Computed values

NbZn3Zr4 in P4/mmm by PET-OMat-S (machine-learned potential) → volume 19.2 Å^3/atom
AlNbO4 in I41md by TM → volume 10.3 Å^3/atom
RuCd2 in I4/mcm by HISS → volume 18.9 Å^3/atom
CaCdClIO2Pb in Cm by GGA-PBEsol → volume 22.5 Å^3/atom
C2SSbZr4 in P-6m2 by r²SCAN → volume 16.8 Å^3/atom
awaruite (FeNi3) by r²SCAN → volume 10.8 Å^3/atom [measured: volume 11.14 Å³/atom (diffraction)]
LaNiCuSi in P-6m2 by PET-OMat-S (machine-learned potential) → volume 18.2 Å^3/atom
ScTe2Tl in R3m by r²SCAN+rVV10 → volume 31.5 Å^3/atom
GeLi2Se3 in Imm2, ε_biax = +2% in the (001) plane by rSCAN → volume 24.0 Å^3/atom
BiInNi2Ti2 in I-42d by r²SCAN → volume 17.8 Å^3/atom
RhSiV6 in Pm-3 by GGA-PBEsol → volume 12.9 Å^3/atom
GeSb2Sc2Te7 in P-3m1, ε_biax = +2% in the (0001) plane by SCAN+rVV10 → volume 31.5 Å^3/atom
Mo8W in I4/mmm, ε_biax = +1.2% in the (100) plane by r²SCAN → volume 15.9 Å^3/atom
MgCd2SSe2 in Immm by r²SCAN → volume 21.4 Å^3/atom
ThCr2Si2-type As2BaRh2 by HSE06 → volume 21.0 Å^3/atom
Al4GaN3O3 in Pmm2 by vdW-DF-cx → volume 11.6 Å^3/atom